Tl2TeBr6 (P4/mnc): theory against experiment

Volume
- lab: 33.10 Å³/atom (diffraction)
- calculated, r2SCAN-L: 33.98 Å³/atom
- calculated, r2SCANh: 33.9 Å³/atom
- calculated, DFT-PBEsol: 31.97 Å³/atom
- calculated, vdW-DF-cx: 32.17 Å³/atom
- calculated, HSEsol: 32.41 Å³/atom
- calculated, vdW-DF2: 36.91 Å³/atom
- calculated, DFT-PBE: 36.19 Å³/atom
- calculated, r2SCAN+rVV10: 32.35 Å³/atom
- calculated, PBE0: 35.34 Å³/atom
- calculated, LAK: 34.88 Å³/atom
- calculated, DFT (r2SCAN): 33.92 Å³/atom
- calculated, DFT (LDA): 29.81 Å³/atom
- calculated, r2SCAN0: 33.84 Å³/atom
- calculated, hybrid DFT (HSE06): 35.51 Å³/atom

Lattice constant c
- lab: 10.682 Å (diffraction)
- calculated, hybrid DFT (HSE06): 11.18 Å
- calculated, PBE0: 11.19 Å
- calculated, DFT-PBEsol: 10.99 Å
- calculated, rVV10: 11.18 Å
- calculated, B3LYP: 11.45 Å
- calculated, OFR2: 10.96 Å
- calculated, rev-vdW-DF2: 11.09 Å
- calculated, DFT (r2SCAN): 11.12 Å
- calculated, DFT-PBE: 11.3 Å
- calculated, r2SCANh: 11.1 Å
- calculated, DFT (LDA): 10.81 Å
- calculated, revTPSS: 11.11 Å
- calculated, HSEsol: 10.95 Å
- calculated, r2SCAN+rVV10: 10.99 Å

Band gap
- lab: 2.06 eV (optical gap, optical)
- calculated, DFT-PBEsol: 2.00 eV
- calculated, hybrid DFT (HSE06): 2.63 eV
- calculated, QSGW, on the r2SCAN+rVV10 structure: 3.70 eV
- calculated, HISS, on the r2SCAN+rVV10 structure: 2.84 eV
- calculated, DFT (LDA): 1.84 eV
- calculated, DFT-PBE: 2.20 eV
- calculated, LC-ωPBE, on the r2SCAN+rVV10 structure: 6.72 eV
- calculated, rev-vdW-DF2: 1.95 eV
- calculated, r2SCANh: 2.79 eV
- calculated, AM05: 2.19 eV
- calculated, SCAN: 2.23 eV
- calculated, DFT (r2SCAN): 2.32 eV
- calculated, mTASK, on the r2SCAN+rVV10 structure: 2.84 eV
- calculated, PBE0: 3.48 eV